compound  space group  case  theory  remark  result  measured
B6As5N  P31m  on the lattice of B6P5N  HSE06@PBE  -  calculated energy band gap 1.32 eV  -
ordered Mg0.25Cd0.25Zn0.5O  P1  P1 order with 60% unlike pairs  GGA-PBE  -  volume 13.4 Å^3/atom  -
Hf  Fm-3m  -  GGA-PBEsol  -  compression modulus 108 GPa  Hf (hcp, P63/mmc): bulk modulus = 109 GPa
GaAlN2O8  C2  -0.8% biaxial strain in the (001) plane  GGA-PBE  -  strain energy 0.557 meV per atom; mean biaxial stress (tension positive) -0.632 GPa  -
AlCd  Pm-3m  -  GGA-PBEsol  -  D(E) averaged from about 0.2 eV below to about 0.2 eV above E_F 0.425 states/eV per atom  -
Sn2Cu3Ni3  Pmm2  -  LDA  -  D(E) averaged from about 0.2 eV below to about 0.2 eV above E_F 0.500 states/eV per atom  -
MnAu  Pm-3m  +1% uniaxial strain along [001]  r²SCAN  -  D(E) averaged from about 0.4 eV below to about 0.4 eV above E_F 0.376 states/eV per atom; largest local spin magnetic moment μ_spin 4.159 Bohr magnetons  unstrained MnAu (distorted CsCl type, P4/mmm): ordered moment = 3.5 μB (for Mn)
In4AuCu7  P2/m  on the lattice of Ni7AuIn4  r²SCAN  -  avg. NN distance r_NN 2.578 Å; d_avg (Cu site to first-shell neighbours) 2.791 Å  -
AlBAsSb  R3m  +0.75% biaxial strain in the (0001) plane  PET-OMat-S (machine-learned potential)  doubtful: it relaxed to a cell whose proportions differ from the given one's by over 8%  volume 21.0 Å^3/atom  -
chalcopyrite InCuSe2  -  -1% uniaxial strain along [001]  GGA-PBEsol  -  strain energy 0.289 meV per atom; stress along the uniaxial loading direction (positive for tension) -0.364 GPa  -
AlGa2P3  P3m1  -  LDA  -  calculated energy band gap 1.49 eV  -
NiIr2Fe  P-6m2  -  GGA-PBEsol  -  calculated density 16.59 g/cm3; avg. NN distance r_NN 2.546 Å; lattice parameter a 2.655 Å; c-axis length 8.180 Å; mean bond length between the Ir site and its 12 nearest neighbours 2.606 Å  -
In3AsSb2  Cm  Imm2 order  GGA-PBE  -  lattice parameter a 7.944 Å; lattice parameter b 13.76 Å; c-axis length 4.582 Å; calculated density 5.377 g/cm3; avg. NN distance r_NN 2.749 Å  -
In2Zr3Ba3N2  P-4m2  -  GGA-PBEsol  -  volume 24.2 Å^3/atom  -
SnPtS4  P2/m  +2% biaxial strain in the (100) plane  r2SCAN+rVV10  doubtful: it includes the strain energy of another functional's geometry  strain energy 13.94 meV per atom  -
rutile HfO2  -  +1% biaxial strain in the (001) plane  GGA-PBE  without LO-TO splitting  highest Γ-point phonon frequency 759 cm-1  unstrained HfO2 (P21/c): highest zone-centre phonon = 773 cm⁻¹ (Raman scattering)